DFT results

Cs3YH6 [P21/c] by DFT (PBE) -> theoretical density 3.16 g/cm3, formation energy with respect to competing phases 79 meV atom⁻¹, atomization energy per atom 2.26 eV per atom
Ni3Fe2Te2O12 [P1] by r2SCAN meta-GGA -> volume 10.8 Å³ per atom
Cs2Cd3Te4 [P4_2/nnm] by r2SCAN+rVV10 -> volume 37.4 Å³ per atom; vs measured: Cs2Cd3Te4 (Ibam): volume = 37.08 Å³/atom (diffraction)
MgNi2Ga [Fm-3m] by r2SCAN meta-GGA -> shear modulus of elasticity 45 GPa, elastic modulus 121 GPa